{"compound": "c-Si", "method": "HSE06", "calculated largest spacing between adjacent energy levels near the Fermi level [eV]": 1.178, "calculated highest occupied to lowest unoccupied eigenvalue gap [eV]": 1.178, "measured": "band gap = 1.1 eV (bulk)"}
{"compound": "trigonal Cd3SSeTe", "space_group": "P3m1", "system": "Ar_i (q = 0) defect, 24-atom cell", "method": "r²SCAN", "calculated largest spacing between adjacent energy levels near the Fermi level [eV]": 0.397, "calculated highest occupied to lowest unoccupied eigenvalue gap [eV]": 0.397}
{"compound": "rhombohedral Na2Sb4O11", "space_group": "R-3c", "method": "r²SCAN", "remark": "doubtful", "calculated largest spacing between adjacent energy levels near the Fermi level [eV]": 1.717, "calculated highest occupied to lowest unoccupied eigenvalue gap [eV]": 1.717}
{"compound": "LaYNb2O8", "space_group": "C2", "method": "vdW-DF2", "calculated largest spacing between adjacent energy levels near the Fermi level [eV]": 3.679, "calculated highest occupied to lowest unoccupied eigenvalue gap [eV]": 3.679}
{"compound": "trigonal ordered Sn0.4Si0.6C", "space_group": "P3m1", "system": "N_C defect (site 5 of 5), 1 in 15", "method": "mBJ", "calculated largest spacing between adjacent energy levels near the Fermi level [eV]": 1.444, "calculated highest occupied to lowest unoccupied eigenvalue gap [eV]": 0.000}
{"compound": "tetragonal HfO2", "space_group": "P4_2/nmc", "system": "V_O (q = 0) defect, 24-atom cell", "method": "PBE", "calculated largest spacing between adjacent energy levels near the Fermi level [eV]": 2.696, "calculated highest occupied to lowest unoccupied eigenvalue gap [eV]": 1.410, "measured": "undoped HfO2 (phase not stated): band gap = 6.0 eV"}
{"compound": "trigonal Ga5AlP6", "space_group": "P3m1", "system": "V_Ga (q = 0) defect (site 1 of 5), 48-atom cell", "method": "PBEsol", "calculated largest spacing between adjacent energy levels near the Fermi level [eV]": 0.869, "calculated highest occupied to lowest unoccupied eigenvalue gap [eV]": 0.000}
{"compound": "orthorhombic Li2TaNbO6", "space_group": "Amm2", "system": "V_O (q = 0) defect (next to 1 Nb), 30-atom cell", "method": "r²SCAN", "calculated largest spacing between adjacent energy levels near the Fermi level [eV]": 2.606, "calculated highest occupied to lowest unoccupied eigenvalue gap [eV]": 1.304}
{"compound": "monoclinic Ga5P2AsSb2", "space_group": "Cm", "system": "As_Sb (q = 0) defect (site 1 of 2), 30-atom cell", "method": "HSE06@PBE", "calculated largest spacing between adjacent energy levels near the Fermi level [eV]": 1.243, "calculated highest occupied to lowest unoccupied eigenvalue gap [eV]": 1.243}
{"compound": "orthorhombic ordered W0.5Mo0.5S2", "space_group": "Pmmn", "method": "B3LYP", "calculated largest spacing between adjacent energy levels near the Fermi level [eV]": 1.950, "calculated highest occupied to lowest unoccupied eigenvalue gap [eV]": 1.950, "measured": "W0.5Mo0.5S2 (alloy, P63/mmc): band gap = 1.4 eV (photoluminescence at ambient conditions)"}
{"compound": "trigonal Mg2CdZn3O6", "space_group": "P3m1", "method": "HSE06@PBE", "calculated largest spacing between adjacent energy levels near the Fermi level [eV]": 1.952, "calculated highest occupied to lowest unoccupied eigenvalue gap [eV]": 1.952}
{"compound": "tetragonal HgAl2S4", "space_group": "I4_1/amd", "method": "MS2", "calculated largest spacing between adjacent energy levels near the Fermi level [eV]": 1.655, "calculated highest occupied to lowest unoccupied eigenvalue gap [eV]": 1.655}